Calculated properties

| crystal | symmetry | experiment | functional | result |
|---|---|---|---|---|
| Ca4NiO5 | R-3m | - | r2SCAN+U | volumetric mass density 3.92 g/cm3; ΔE vs. competing phases 40 meV per atom |
| trigonal SrB2O3F2 | P31m | - | r2SCAN | minimum direct band gap in r2SCAN (starting point of the model) 7.93 eV |
| monoclinic TcMnCa2O6 | P21/c | - | r2SCAN | volume per atom 10.9 Å3/atom |
| rhombohedral FeO2 | R3 | FeO2 (P1): volume = 14.21 Å³/atom (diffraction) | r2SCAN | volume per atom 9.9 Å3/atom |